| Formula | Symmetry | System | Theory | Remark | Result | experiment |
|---|---|---|---|---|---|---|
| Mg2SiGeO6 | Cm, no. 8 | - | GGA-PBEsol | - | ρ 4.215 g cm⁻³; average distance from each atom to its closest neighbor 1.817 angstrom; lattice parameter a 10.89 angstrom; lattice constant b 2.876 angstrom; unit cell dimension c 6.390 angstrom; cell angle beta (conventional cell) 105.0 deg | - |
| (10-10)-oriented hexagonal cadmium(II) telluride surface | - | 7.9 Å thick layer | GGA-PBE | doubtful: it includes the strain energy of another functional's geometry | surface energy γ 0.24 J/m^2 | - |
| CoAuSi2 | Pmn21 | (100) surface, 3.5 Å film | PET-OMat-S (machine-learned potential) | - | surface energy γ 1.04 J/m^2 | - |
| lead dibromide | - | Sb substituting for Pb (Sb_Pb) in a sheet, x_Sb = 11.1% | HSE | - | calculated width of the largest electronic gap close to E_F 2.568 eV; calculated energy gap between occupied and unoccupied states 0.463 eV; maximum atom-resolved spin moment 0.294 Bohr magnetons | - |
| Ta2Nb2TiC5 | Cm, no. 8 | neutral C vacancy (V_C) (site 1 of 5), 30-atom host supercell | GGA-PBE | - | average nearest-neighbor outward relaxation at the defect site 0.108 angstrom; maximum host-atom displacement 0.134 angstrom | - |
| TlGaSeTe | P63mc, no. 186 | 2D sheet, 1L | PBE+D3+SOC | doubtful | ionization potential 4.60 eV | - |
| (0 1 0)-oriented Al3PAs2 surface | Cc, no. 9 | 17.9 Å thick layer | SCAN | - | calculated energy band gap 1.24 eV | - |
| ordered Ru2As0.5P0.5 | P4mm, no. 99 | Zn substituting for As (Zn_As), site fraction 1/4 | r²SCAN | - | DOS near E_F (about ±0.4 eV) 0.916 states/eV per atom | - |
| In2Ga5P7 | Imm2 | - | HSE | - | calculated width of the largest electronic gap close to E_F 2.027 eV; calculated energy gap between occupied and unoccupied states 2.027 eV | - |
| GeSi2N4 | Imma, no. 74 | neutral Ge vacancy (V_Ge), 56-atom host supercell | HSE | doubtful | calculated energy gap between occupied and unoccupied states 0.838 eV | - |
| (1 1 0)-oriented tetragonal silver indium diselenide surface | - | 6.4 Å thick layer | r²SCAN | - | ionization potential 5.89 eV | - |
| ordered Ta0.25Nb0.75N | P-6m2, no. 187 | Mo substituting for Ta (Mo_Ta), site fraction 1/4 | GGA-PBE | - | substitutional energy 1.27 eV | - |
| (1 1 0)-oriented TiNbRu2 surface | Fm-3m, no. 225 | 6.6 Å thick layer | LDA | - | DOS near E_F (about ±0.2 eV) 0.713 states/eV per atom | - |
| (1 0 0)-oriented Ge5Si surface | I-4m2, no. 119 | hydrogen-terminated film, 6.1 Å thick | GGA-PBE | - | ionization potential 4.66 eV | - |
| (10-10)-oriented indium(III) nitride surface | - | 6.1 Å thick layer | PET-MAD-S 1.6 (machine-learned potential) | - | surface energy γ 1.31 J/m^2 | - |
| SnWS2Te2 | P3m1, no. 156 | - | r²SCAN | - | DOS near E_F (about ±0.4 eV) 0.376 states/eV per atom | - |
| (0 0 1)-oriented eta-AuSn4 surface | Ccce, no. 68 | 9.8 Å thick layer | PET-OMat-S (machine-learned potential) | - | surface energy γ 0.41 J/m^2 | - |
| Pt2Ni6GeSi3 | Pm | As substituting for Si (site 1 of 3), 1 in 6 | PET-OMAD-S (machine-learned potential) | - | substitutional energy 1.50 eV | - |
| (0 0 1)-oriented B1 barium monoxide surface | - | 8.4 Å thick layer | PET-MAD-S 1.6 (machine-learned potential) | - | surface energy γ 0.47 J/m^2 | - |
| WSi2 | - | (110) film, about 9 Å thick | GGA-PBEsol | - | lattice parameter a 4.535 angstrom; lattice constant b 7.827 angstrom; average distance from each atom to its closest neighbor 2.525 angstrom; vertical distance between the top and bottom atoms 6.909 angstrom | - |
| (1 1 0)-oriented B2 YIr surface | - | 9.6 Å thick layer | r²SCAN | doubtful | DOS near E_F (about ±0.2 eV) 0.475 states/eV per atom | - |
| PbSn3O4 | Amm2, no. 38 | - | PBE+D3(BJ) | - | calculated direct gap E_g,dir 1.584 eV | - |
| zirconium | - | thin (11-20)-oriented layer, about 8 Å thick, with niobium in place of the outermost zirconium | WC | - | work function 3.67 eV | - |
| wurtzite CdSe | P63mc | (10-10) surface, 11.4 Å film | HSE06@PBE | - | calculated direct gap E_g,dir 1.842 eV | bulk CdSe (α, P63mc): band gap 1.74 eV (298 K) |
| CoPtNi | P3m1 | neutral Ni-on-Co antisite, 27-atom cell | GGA-PBE | - | average nearest-neighbor outward relaxation at the defect site 0.014 angstrom; maximum host-atom displacement 0.026 angstrom | - |
| Hf2ZrTaO8 | Amm2, no. 38 | neutral O vacancy (V_O) (site 2 of 6), 24-atom cell, chemical potentials of the pure elements | GGA-PBEsol | - | formation energy 4.58 eV | - |
| (11-20)-oriented wurtzite magnesium selenide surface | P63mc, no. 186 | 10.5 Å thick layer | rVV10 | - | electron affinity (EA) 3.65 eV | - |
| BaSiN2 | Cmce | - | GGA-PBEsol | - | V/N 15.1 Å³/atom | volume 15.09 Å³/atom (150 K, diffraction) |
| (1 0 1)-oriented L10 PdPt surface | - | 6.8 Å thick layer | GGA-PBEsol | - | DOS near E_F (about ±0.2 eV) 2.170 states/eV per atom | - |
| (10-10)-oriented WZ indium(III) phosphide surface | - | 10.8 Å thick layer | GGA-PBEsol | - | surface energy γ 0.59 J/m^2 | InP (F-43m): surface energy 0.86 J/m² ((110) face, fracture surface energy) |
| (0 0 1)-oriented Nb4N5 surface | I4/m, no. 87 | 8.6 Å thick layer | GGA-PBE | - | work function 3.29 eV | - |
| (1 0 0)-oriented Mg2CdHg2S5 surface | I-4m2, no. 119 | 8.2 Å thick layer | PBE+D3 | doubtful: the cells may differ in a second way, such as a distortion that only some of them made, so their differences needn't come from the stated change | surface energy γ 0.62 J/m^2 | - |